Calculated properties

In the lab, CuAl (η, C2/m) shows a density of 5.31 g/cm³. When CuAl [Cmcm] is calculated with r2SCAN, the lattice parameter a is 2.805 Å, the unit-cell parameter b is 9.466 Å, the c is 4.000 Å, the ρ is 5.662 g/cm^3, the nearest-neighbor distance averaged over all atoms is 2.478 Å and the d_min(Cu–any atom) is 2.455 Å.

We ran r2SCAN on ZnMgSSe [No. 10] (at 9 GPa) and found that its lattice parameter a is 6.256 Å, its unit-cell parameter b is 3.607 Å, its c is 6.263 Å, its ρ is 5.005 g/cm^3, its nearest-neighbor distance averaged over all atoms is 2.531 Å and its smallest first-neighbour distance of selenium is 2.581 Å.

We ran r2SCAN on ZrCaSiGeO7 [No. 1] (-0.8% biaxial strain in the (001) plane) and found that its total energy per atom referenced to zero strain is 1.337 meV/atom and its direction-averaged in-plane stress σip (positive for tension) is -1.774 GPa.

We ran SevenNet-l3i5 (machine-learned potential) on TiRuNi3Al3 [Amm2] (-1.6% uniaxial strain along [100]) and found that its cell volume per atom is 12.8 Å3/atom.

When Sr2Ca3Ni2 [C2/m] is calculated with r2SCAN, the B0 is 23 GPa.

We ran r2SCAN on NbLaB4 [No. 191] and found that its cell volume per atom is 11.2 Å3/atom.

When Cu4W3NbTi4 [No. 2] (at 10 GPa) is calculated with r2SCAN, the density of states N(E) averaged over approximately EF ± 0.4 eV is 0.606 states/eV per atom.

We ran HSE06@PBE on MgCdSe2 [R-3m] and found that its calculated band gap is 1.37 eV.

When CuAg9 [No. 12] is calculated with PBEsol, the formation enthalpy is 0.03 eV atom⁻¹.

In experiments on Li (Im-3m), the longitudinal speed of sound is 6030 m/s. In experiments on Li (bcc, Im-3m), the Poisson's ratio is 0.36 (298 K). In experiments on Li (phase not stated), the shear modulus is 4.2 GPa (83 K, low reliability), the Young's modulus is 11.5 GPa (83 K, low reliability) and the transverse speed of sound is 2820 m/s (83 K). We ran MACE-MPA-0 (machine-learned potential) on hcp lithium metal [No. 194] and found that its Voigt–Reuss–Hill shear modulus is 5.71 GPa, its E_VRH is 15.20 GPa, its total energy with respect to the body-centered cubic phase is 1.40 meV/atom, its νH is 0.332, its longitudinal wave velocity of the polycrystalline aggregate is 6.265 km/s and its transverse acoustic velocity vT in polycrystalline form is 3.144 km/s.

When BiAg4Au5 [No. 156] is calculated with HSE06, the density of states N(E) averaged over approximately EF ± 0.2 eV is 0.238 states/eV per atom.

We ran r2SCAN on Cu2YMg [No. 194] (at 5 GPa) and found that its cell volume per atom is 17.5 Å3/atom.

When Cu5AgMo2Ti2 [No. 99] is calculated with PBEsol, the cell volume per atom is 13.8 Å3/atom.

We ran DSH on cadmium metaniobate [No. 12] (-1.2% biaxial strain in the (001) plane) and found that its calculated band gap is 5.93 eV.

When LuAgP2 [P4/nmm] (on the lattice of LuCuP2) is calculated with PBEsol, the density of states N(E) averaged over approximately EF ± 0.2 eV is 0.278 states/eV per atom.

When HgSn4S5 [No. 166] is calculated with PBEsol, the formation enthalpy is -0.37 eV atom⁻¹.

We ran MACE-MPA-0 (machine-learned potential) on Ru3Ba2O8 [No. 12] (-3.6% biaxial strain in the (001) plane) and found that its cell volume per atom is 15.0 Å3/atom.

As measured, AlTa2 (P42/mnm) has a = 9.828, c = 5.232 Å (Nb2Al type) and a density of 12.774 g/cm³ (X-ray). We ran r2SCAN on σ-AlTa2 and found that its lattice parameter a is 9.905 Å, its c is 5.195 Å, its ρ is 12.67 g/cm^3, its nearest-neighbor distance averaged over all atoms is 2.655 Å, its smallest first-neighbour distance of aluminum is 2.680 Å and its distance from aluminum to the furthest atom in its first coordination sphere is 3.065 Å.

We ran PBEsol on Cu2SrSiS4 [No. 112] (at 6 GPa) and found that its cell volume per atom is 19.1 Å3/atom.

In the lab, Fe3Ge (P63/mmc) shows a net moment of 1.64 μB/atom (give or take 0.09, at 5 K, by vibrating-sample magnetometry, on a polycrystal). We ran PBEsol on D019 Fe3Ge [P63/mmc] and found that its magnetic moment per atom is 1.53 μB per atom.

Experimentally, unstrained YGe2 (Cc (tetragonal), I41/amd) has a band gap of 0 eV (a metal, no gap). We ran BLYP on YGe2 [No. 141] (+2% biaxial strain in the (001) plane, other dimensions held) and found that its calculated band gap is 0.00 eV.

When SnGeSSe [No. 6] (+1.5% shear strain between [100] and [001]) is calculated with GLLB-SC, the hole effective mass (harmonic mean over directions) is 0.845 mₑ.

We ran MS-PBEl on Ta3Ti4Nb2 [No. 164] (remark: doubtful: it includes the strain energy of another functional's geometry) and found that its formation enthalpy is 0.09 eV atom⁻¹.

When BaRhO6I [P312] (at 10 GPa) is calculated with LDA, the calculated band gap is 1.89 eV.

We ran PBEsol on In5Ga3Te8 [Pm] (+1% biaxial strain in the (001) plane) and found that its distance from tellurium to the furthest atom in its first coordination sphere is 3.475 Å and its strain along the (001) plane normal is -0.277 %.

When ScRbSSe [No. 160] (on the lattice of KScSSe) is calculated with PBEsol, the B0 is 61 GPa.

When Pd6SbTe2 [No. 107] (+1% biaxial strain in the (001) plane) is calculated with r2SCAN, the cell volume per atom is 19.3 Å3/atom.

We ran r2SCAN on Mn2NbTi [No. 123] (remark: doubtful) and found that its magnetic moment per atom is 0.35 μB per atom.

When GaZnF5 [No. 71] is calculated with r2SCANh, the calculated band gap is 5.95 eV.

When H-type lanthanum disilicate (+1.6% uniaxial strain along [010]) is calculated with PBEsol, the total energy per atom referenced to zero strain is 1.420 meV/atom and the uniaxial stress (+ tensile, − compressive) is 2.171 GPa.

When Fe8Pt6CoPd [P-1] (at 15 GPa) is calculated with HSE06, the density of states N(E) averaged over approximately EF ± 0.4 eV is 0.210 states/eV per atom, the spin polarization near the Fermi level is -22.82 % and the maximum local spin moment is 3.527 μB.

When AgCuSb2S4 [No. 31] is calculated with r2SCAN, the hole effective mass (harmonic mean over directions) is 0.763 mₑ.